How well do first-principles methods describe Zn2GeO4 (R-3)?

Band gap
- calculated, HLE17, on the r²SCAN structure: 3.41 eV
- calculated, HSE: 4.06 eV
- calculated, RPBE: 1.98 eV
- calculated, B3LYP, on the r²SCAN structure: 4.33 eV
- calculated, optB86b-vdW: 2.06 eV
- calculated, BEEF-vdW: 2.06 eV
- calculated, AM05: 2.19 eV
- calculated, r²SCAN: 2.73 eV
- calculated, GGA-PBEsol: 2.06 eV
- calculated, GGA-PBE: 1.98 eV
- calculated, DFT-LDA: 2.18 eV
- calculated, CAM-B3LYP, on the r²SCAN structure: 7.19 eV
- calculated, PBEsol-1/2, on the r²SCAN structure: 4.65 eV
- calculated, r²SCAN+D3(BJ): 2.76 eV
- expt.: 4.68 eV
- expt.: 4.6 eV (willemite)
- expt.: 4.9 eV (300 K)

Bulk modulus
- calculated, r²SCAN: 122 GPa
- calculated, r²SCAN+rVV10: 123 GPa
- expt.: 117.8 GPa (powder, 295 K, synchrotron X-ray diffraction in a diamond anvil cell)

Static dielectric constant
- calculated, GGA-PBEsol: 8.634
- calculated, r²SCAN+D3(BJ): 7.96
- calculated, HSE: 7.2
- calculated, r²SCAN: 7.859
- expt.: 7.02 (polycrystal, infrared dispersion analysis)

Volume
- calculated, B3LYP: 13.74 Å³/atom
- calculated, HSE: 13.42 Å³/atom
- calculated, PBE+D3: 13.59 Å³/atom
- calculated, PBE0: 13.4 Å³/atom
- calculated, rev-vdW-DF2: 13.55 Å³/atom
- calculated, vdW-DF2: 14.52 Å³/atom
- calculated, vdW-DF3-opt2: 13.49 Å³/atom
- calculated, r²SCAN: 13.28 Å³/atom
- calculated, GGA-PBE: 13.86 Å³/atom
- calculated, r²SCANh: 13.19 Å³/atom
- calculated, BLYP: 14.25 Å³/atom
- calculated, GGA-PBEsol: 13.3 Å³/atom
- calculated, DFT-LDA: 12.8 Å³/atom
- calculated, optB86b-vdW: 13.5 Å³/atom
- expt.: 13.41 Å³/atom (diffraction)

Highest zone-center phonon (calculated without LO-TO splitting)
- calculated, B3LYP: 784.3 cm⁻¹
- calculated, r²SCAN: 797.8 cm⁻¹
- calculated, GGA-PBEsol: 770.3 cm⁻¹
- calculated, rigid-ion Morse (force field): 882.4 cm⁻¹
- calculated, HSE: 807 cm⁻¹
- calculated, PET-OMAD-S+D3(BJ) (machine-learned potential): 778.6 cm⁻¹
- expt.: 802 cm⁻¹ (micro-Raman)

Lattice constant a
- calculated, PBE0: 14.29 Å
- calculated, HSE: 14.3 Å
- calculated, HSE06+D3: 14.2 Å
- calculated, DFT-LDA: 14.08 Å
- calculated, r²SCAN+D4: 14.21 Å
- calculated, PBE+D3: 14.35 Å
- calculated, r²SCANh: 14.22 Å
- calculated, HSEsol: 14.16 Å
- calculated, r²SCAN: 14.25 Å
- calculated, revPBE: 14.57 Å
- calculated, GGA-PBEsol: 14.26 Å
- calculated, GGA-PBE: 14.45 Å
- calculated, SCAN: 14.24 Å
- calculated, vdW-DF-cx: 14.28 Å
- expt.: 14.19 Å (R-3)
- expt.: 14.27 Å (diffraction)

Density
- calculated, r²SCAN+rVV10: 4.82 g/cm³
- calculated, r²SCANh: 4.81 g/cm³
- calculated, HSE: 4.72 g/cm³
- calculated, r²SCAN: 4.78 g/cm³
- expt.: 4.823 g/cm³ (R-3)
- expt.: 4.82 g/cm³ (hexagonal)

Lattice constant c
- calculated, LAK: 9.633 Å
- calculated, HSE06+D3: 9.505 Å
- calculated, r²SCAN+D3: 9.496 Å
- calculated, r²SCAN: 9.515 Å
- calculated, MS2: 9.516 Å
- calculated, r²SCANh: 9.497 Å
- calculated, vdW-DF3-opt2: 9.571 Å
- calculated, GGA-PBEsol: 9.508 Å
- calculated, GGA-PBE: 9.65 Å
- calculated, HSEsol: 9.454 Å
- calculated, B3LYP: 9.629 Å
- calculated, DFT-LDA: 9.394 Å
- calculated, HSE: 9.552 Å
- calculated, PBE0: 9.545 Å
- expt.: 9.526 Å (undoped, XRD Rietveld refinement)
- expt.: 9.48 Å